Computed values

Q: What does DFT (PBEsol) give for LiRuF6 [P312, trigonal] (+3% (11-20) biaxial strain)?
A: The lowest zone-center optical phonon frequency (negative if imaginary) is 104.1 cm⁻¹.

Q: What does DFT (r2SCAN) give for Ir2CuNi [I-4m2, tetragonal]?
A: The cell volume per atom is 13 Å3/atom.

Task: estimate the SevenNet-0 (machine-learned potential) result for IrCu2Al [F-43m, cubic].
Answer: lowest zone-center optical phonon frequency (negative if imaginary) 130.7 cm⁻¹

Task: estimate the DFT (PBEsol) result for SnSi2Ge3 [I-4m2, tetragonal].
Answer: lowest zone-center optical phonon frequency (negative if imaginary) 57.95 cm⁻¹

Task: estimate the MACE-MPA-0 (machine-learned potential) result for SrMg2Zn2 [C2/m, monoclinic].
Answer: lowest zone-center optical phonon frequency (negative if imaginary) 74.89 cm⁻¹

Task: estimate the DFT (r2SCAN) result for GaSiP [R3m, rhombohedral].
Answer: formation energy per atom -0.3 eV per atom

Task: estimate the DFT (r2SCAN) result for BaMnGa2Ge [P4/mmm, tetragonal] (+1.2% (100) biaxial strain) (remark: without LO-TO splitting).
Answer: highest phonon wavenumber at q = 0 (without LO–TO splitting) 312 cm⁻¹

Q: What does HSE06+D3(BJ) give for InSbS3 [Cmc21, orthorhombic] (+2.4% uniaxial deformation along [010])?
A: The lowest zone-center optical phonon frequency (negative if imaginary) is 33.28 cm⁻¹.

Q: What does DFT (PBEsol) give for AgSeO3 [P21/m, monoclinic] (+1.5% (001) biaxial strain) (remark: without LO-TO splitting)?
A: The highest phonon wavenumber at q = 0 (without LO–TO splitting) is 782 cm⁻¹.

Q: What does MACE-MPA-0 (machine-learned potential) give for AlB3N3Sb [R3m, rhombohedral]?
A: The bulk modulus is 211 GPa.

Q: What does DFT (r2SCAN) give for TiZr2Pt [Ama2, orthorhombic]?
A: The formation energy per atom is -0.6 eV per atom.

Task: estimate the DFT (r2SCAN) result for Re5Ga [Cmmm, orthorhombic] (at the lattice parameters of Mn5Ga).
Answer: density of states within about 0.2 eV of the Fermi energy 0.548 states/eV per atom

Q: What does DFT (PBEsol) give for AgYSn2 [P4/mmm, tetragonal]?
A: The density of states within about 0.2 eV of the Fermi energy is 0.435 states/eV per atom.

Q: What does hybrid DFT (HSE06) give for c-BN (+3.6% uniaxial deformation along [001])?
A: The cell volume per atom is 6 Å3/atom.
Experimentally, unstrained BN (F-43m) has a volume of 5.91 Å³/atom (diffraction).

Q: What does DFT (r2SCAN) give for TaNi [P4/mmm] (on the lattice of TaPd)?
A: The average nearest-neighbor distance ⟨d_NN⟩ is 2.798 Å and the Ni-site bond length averaged over the 12 nearest neighbours is 2.832 Å.

Task: estimate the DFT (LDA) result for L12 TiCo3 (-1.2% (110) biaxial strain).
Answer: net magnetic moment μ 0.1 μB per atom

Q: What does optB88-vdW give for Rb2AgAuTe2 [P-6m2, hexagonal]?
A: The lowest zone-center optical phonon frequency (negative if imaginary) is 33.83 cm⁻¹.

Q: What does PET-OMAD-S (machine-learned potential) give for NaAuO2 [C2/m]?
A: The cell volume per atom is 13 Å3/atom.

Task: estimate the DFT (PBEsol) result for YFe2S3 [P-3m1, trigonal] (remark: not the ground state).
Answer: elastic constant C13 73.65 GPa, elastic constant C33 131.0 GPa, elastic constant C44 40.99 GPa, maximum local spin moment 3.188 μ_B, VRH Poisson's ratio 0.348 and polycrystalline longitudinal sound velocity 5.160 km/s

Task: estimate the PET-OMAD-S (machine-learned potential) result for Ti2RuZn [P4/mmm] (-2% uniaxial strain along [001]).
Answer: lowest zone-center optical phonon frequency (negative if imaginary) 149.2 cm⁻¹

Q: What does MACE-MPA-0 (machine-learned potential) give for RuRh2Pt [P4/mmm]?
A: The bulk modulus is 291 GPa.

Task: estimate the hybrid DFT (HSE06) result for YZnPO [R-3m, rhombohedral] (strained +6.75% in shear between [1-100] and [11-20]).
Answer: lowest zone-center optical phonon frequency (negative if imaginary) 87.99 cm⁻¹

Task: estimate the PET-OMat-S+D3(BJ) (machine-learned potential) result for 1T-HfS2 (biaxially strained by +1.5% in the (0001) plane, cell otherwise fixed).
Answer: lowest zone-center optical phonon frequency (negative if imaginary) 140.0 cm⁻¹

Task: estimate the DFT (LDA) result for CuSnP2 [I-42d, tetragonal].
Answer: density of states within about 0.2 eV of the Fermi energy 0.477 states/eV per atom

Task: estimate the DFT (LDA) result for SrScZn2Ga2 [P-3m1, trigonal].
Answer: cell volume per atom 20 Å3/atom

Q: What does DFT (PBEsol) give for Pb2Cd2S3Te [R3m, rhombohedral]?
A: The orientationally averaged effective hole mass (harmonic average) is 0.861 m_e.

Q: What does PET-OMAD-S (machine-learned potential) give for RhGe2 [I4/mcm, tetragonal]?
A: The G_Hill is 51.45 GPa, the VRH-averaged elastic modulus E is 137.4 GPa, the elastic constant C11 is 225.6 GPa, the elastic constant C12 is 101.3 GPa, the elastic constant C13 is 90.74 GPa and the elastic constant C33 is 239.0 GPa.

Task: estimate the hybrid DFT (HSE06) result for HgSnF6 [R-3, rhombohedral].
Answer: computed electronic band gap 4.5 eV

Task: estimate the hybrid DFT (HSE06) result for BaCu2In [R-3m].
Answer: formation energy per atom -0.2 eV per atom

Q: What does BLYP give for Au5SiP [P4/mmm, tetragonal]?
A: The cell volume per atom is 20 Å3/atom.

Task: estimate the r²SCAN+D3(BJ) result for TeOS [P21/m].
Answer: cell volume per atom 19 Å3/atom

Q: What does EAM (force field) give for Mg5TiAl2 [C222, orthorhombic] (remark: doubtful: it relaxed to a cell whose proportions differ from the given one's by over 8%)?
A: The G_Hill is 12.89 GPa, the VRH-averaged elastic modulus E is 36.10 GPa, the highest Γ-point phonon frequency of the simulation cell is 328.2 cm⁻¹, the ΔE_mix vs. I4/mmm Ti3Al and I4/mmm Mg3Al is 55.47 meV per atom, the VRH Poisson's ratio is 0.400 and the polycrystalline longitudinal sound velocity is 5.814 km/s.